compound	space group	system	measured	method	remark	energy of formation [eV/atom]
Cd2ZnTe3	P3m1, no. 156	-	-	DFT-PBEsol	-	-0.37
ordered HfS1.25Se0.75	Cm, no. 8	isolated sheet, layer number N = 1	-	rev-vdW-DF2	-	-1.51
NbVW2S7Se	Pm	-	-	LDA+SOC	doubtful: it includes the strain energy of another functional's geometry	-0.99
Mg4Cd3O7	C2/m, no. 12	-	-	DFT-PBEsol	doubtful: it includes the strain energy of another functional's geometry	-2.00
stetindite (CeSiO4)	-	-	formation enthalpy -1972 kJ/mol, or -3.406 eV/atom (powder, 298 K, oxide melt solution calorimetry)	SevenNet-l3i5 (machine-learned potential)	-	-3.10
ZrSiC2	R3m, no. 160	-	-	PET-MAD-S 1.6 (machine-learned potential)	-	-0.05
Fe2Co3	I4/mmm, no. 139	-	-	DFT-PBEsol	doubtful: it includes the strain energy of another functional's geometry	0.00
InGaTe5	I-4, no. 82	-	-	DFT (r2SCAN)	-	-0.31
Sc2InN3	P-3m1, no. 164	-	-	SevenNet-0 (machine-learned potential)	-	-1.21
GaAlSe3	R32, no. 155	-	-	SCAN	doubtful: it includes the strain energy of another functional's geometry	-0.66
Ag2CuSn	Pm, no. 6	-	-	optB88-vdW	doubtful: it includes the strain energy of another functional's geometry	0.17
ScSi2NbTe8	Cm	-	-	DFT-PBEsol	-	-0.37